Q: What does DFT (PBE) give for BInN2 in Pmmn, No. 59?
A: The computed band gap is 0.50 eV.

Task: estimate the DFT-LDA result for AgNb2Ru3 in R-3m, No. 166 (keeping the Nb2Co3Ag lattice).
Answer: computed band gap 0.00 eV

Q: What does AM05 give for Cd2SnS2Te in Imm2 (on the lattice of Pb2SnS2Te)?
A: The computed band gap is 0.18 eV.

Task: estimate the DFT (PBE) result for MoP in P-6m2 (-1% biaxial strain in the (10-10) plane).
Answer: computed band gap 0.00 eV
In experiments on unstrained MoP (P-6m2), the band gap is 0 eV (a metal, no gap).

Task: estimate the PBE+D3(BJ) result for ordered In0.8Ga0.2P in Imm2, No. 44 (+1.5% strain applied along the [001] axis).
Answer: computed band gap 0.71 eV
Measurements on unstrained In0.8Ga0.2P (alloy, F-43m) find a band gap of 1.54 eV (single crystal, 300 K, direct, absorption).

Q: What does LAK give for Zr2SeS in Imm2 (on the lattice of Ti2SeS)?
A: The computed band gap is 0.00 eV.

Task: estimate the DFT (PBE) result for In2NAs in R3m (+3% biaxial strain in the (11-20) plane).
Answer: computed band gap 0.00 eV

Q: What does HSE06@PBE give for Ge2N4Si in P2_1/m, No. 11 ([001]–[010] shear strain: +1.5%)?
A: The computed band gap is 4.11 eV.

Task: estimate the PBE0@PBE result for MgAl2S4 (magnesium thioaluminate) in Fd-3m, No. 227.
Answer: computed band gap 4.17 eV
As measured, MgAl2S4 (Pnma) has a band gap of 4.14 eV (single crystal, 300 K, optical energy gap).

Task: estimate the B3LYP result for InGaPSb in R3m (-1.5% biaxial strain in the (0001) plane, other dimensions held).
Answer: computed band gap 0.00 eV

Q: What does HSE06@PBE give for Br4RbTl in P2_1/c, No. 14?
A: The computed band gap is 1.68 eV.

Task: estimate the r2SCAN meta-GGA result for ClNZn2 in P3m1, No. 156 (under biaxial strain of +2% in the (0001) plane).
Answer: computed band gap 0.35 eV
Measurements on unstrained ClNZn2 (Pna21) find a band gap of 3.21 eV.

Q: What does PBE+D3(BJ) give for ZrSnS3Se in P3m1?
A: The computed band gap is 0.52 eV.

Task: estimate the r2SCAN+D3(BJ)-ATM result for C2SiTi in R3m, No. 160.
Answer: computed band gap 1.55 eV

Q: What does HSE06@PBE give for Ca3OSi in Imma, No. 74 (under biaxial strain of +2% in the (001) plane)?
A: The computed band gap is 0.80 eV.
In the lab, unstrained Ca3OSi (Imma) shows a band gap of 0.87 eV (powder, diffuse reflectance).

Q: What does optB86b-vdW give for C2N2VZr3 in R3m, No. 160?
A: The computed band gap is 0.00 eV.

Q: What does revPBE give for Al2O6PbZr in P4/mmm, No. 123?
A: The computed band gap is 1.86 eV.

Q: What does DFT (PBE) give for Cd2MgO4Zn in Pm, No. 6 (+3% strain along [001], no Poisson relaxation)?
A: The computed band gap is 0.48 eV.

Q: What does DFT (PBEsol) give for GeSc2SiV2 in P4mm, No. 99 (-1% strain applied along the [100] axis)?
A: The computed band gap is 0.00 eV.

Task: estimate the DFT (PBEsol) result for ordered Zr0.5Ti0.5O2 in P2_1/m, No. 11.
Answer: computed band gap 2.79 eV
Experimentally, Zr0.5Ti0.5O2 (alloy, Pbcn) has a band gap of 3.65 eV (diffuse reflectance at room temperature).

Q: What does PW91 give for Pb2SnCd2Te5 in R3m?
A: The computed band gap is 0.00 eV.

Q: What does HSE06@PBE give for BaO9Sn3Sr2 in P4/mmm, No. 123 (biaxially strained by +3% in the (001) plane, cell otherwise fixed)?
A: The computed band gap is 2.15 eV.

Task: estimate the PW91 result for zinc-blende Si0.5Ge0.5.
Answer: computed band gap 0.72 eV
Experiment gives Si0.5Ge0.5 (alloy, amorphous) an optical gap of 1.45 eV (film, hydrogenated a-Si,Ge:H, about 50 at.% Ge, glow discharge, Tauc plot).

Task: estimate the DFT (PBEsol) result for gamma-CuTi in P4/nmm, No. 129 (-1.5% strain applied along the [110] axis).
Answer: computed band gap 0.00 eV

Q: What does PBE0@PBE give for AlGa2P3 in P3m1, No. 156?
A: The computed band gap is 2.90 eV.

Q: What does PW91 give for As2MnNb in P-3m1, No. 164 (under biaxial strain of +2% in the (0001) plane)?
A: The computed band gap is 0.00 eV.

Task: estimate the r2SCAN+rVV10 result for SrCaHf2O6 in I-42m.
Answer: computed band gap 4.79 eV

Q: What does DFT-LDA give for a 2D slab of BiTe3V?
A: The computed band gap is 0.00 eV.

Task: estimate the DFT (PBE) result for Nb2O5 (niobium pentoxide) in P2_1/m, No. 11.
Answer: computed band gap 2.67 eV
Experiment gives Nb2O5 (phase not stated) a band gap of 3.4 eV (approximate).

Task: estimate the HSE06+D3(BJ) result for Al2NP in P3m1 (-0.75% biaxial strain in the (0001) plane).
Answer: computed band gap 0.16 eV

Task: estimate the DFT (PBEsol) result for Cs2CO3 (cesium carbonate) in P6_3/mcm, No. 193 (keeping the Tl2CO3 lattice).
Answer: computed band gap 3.21 eV

Task: estimate the PBE+D3 result for MgZnO2 in P3m1 (+1.5% biaxial strain in the (0001) plane).
Answer: computed band gap 1.78 eV
In experiments on Mg0.5Zn0.5O (alloy), the band gap is 4.5 eV (film).